Calculated properties

[r2SCAN] stannite copper cadmium germanium selenide, -1.2% equibiaxial strain in (001): calculated band gap = 0.17 eV [experiment: Cu2CdGeSe4 (I-42m): optical gap 1.2 eV (taken as a direct gap, at 300 K, from a Tauc plot of absorption, on a single crystal)]
[HSE06] In2AlGaNAs3 (space group #8): calculated band gap = 0.62 eV
[r2SCAN] strontium orthogermanate (space group #139), -1% equibiaxial strain in (001): unit-cell edge length a = 3.797 angstrom, length of lattice vector c = 12.43 angstrom, crystal density = 5.778 g cm⁻³, mean distance to the closest neighbouring atom = 2.075 angstrom, shortest Ge nearest-neighbour distance = 1.898 angstrom, distance from germanium to the furthest atom in its first coordination sphere = 1.910 angstrom
[r²SCAN+SOC] Hf2NbRh6Zn3 (space group #71), under uniaxial strain of -2.25% in the [010] direction, other dimensions fixed: mean density of states in a window of roughly ±0.4 eV centred on EF = 0.400 states/eV per atom
[HSE06] magnesium carbodiimide (space group #166): cell volume per atom = 10.9 Å^3/atom
[mTASK] NaBeAs (space group #187), constrained to the NaBeP lattice: calculated lowest direct band-gap energy E_dir = 3.235 eV
[TASK] AgInCl4 (space group #82), pressure: 3 GPa: calculated lowest direct band-gap energy E_dir = 3.841 eV
[BEEF-vdW] 3R-niobium(IV) selenide, under biaxial strain of +1% in the (0001) plane, other dimensions fixed: minimum optical phonon frequency ω_min at the Γ point (imaginary modes negative) = 121.5 cm-1
[PBEsol] Sr3CaCl8 (space group Pm-3m): longitudinal sound velocity vl (polycrystalline) = 4.387 km s⁻¹, transverse elastic wave velocity in the polycrystal = 2.162 km s⁻¹, ΘD (elastic) = 241.7 K
[HISS] V4MoAl (space group #123), pressure: 6 GPa (remark: without LO-TO splitting): highest optical phonon frequency at Γ = 372 cm-1
[r2SCAN] TiRuGe (space group #194): cell volume per atom = 14.5 Å^3/atom
[PET-OMat-S (machine-learned potential)] HgSc4Sb4S (space group #160) (remark: without LO-TO splitting): highest optical phonon frequency at Γ = 367 cm-1
[evGW0@r²SCAN] TaRuAs (space group #216), -1.5% equibiaxial strain in (111): calculated lowest direct band-gap energy E_dir = 1.563 eV
[r2SCAN] Lu2GaAl2N5 (space group #119): orientationally averaged effective hole mass (harmonic average) = 1.254 m_e
[LDA] Hg2Br3I (space group Cm), at 0.5 GPa (remark: doubtful: it relaxed to a cell whose proportions differ from the given one's by over 8%): minimum optical phonon frequency ω_min at the Γ point (imaginary modes negative) = 20.16 cm-1
[HSE06] Fe5Ga (space group #12), uniaxial strain ∥ [010]: +1.6%: cell volume per atom = 12.8 Å^3/atom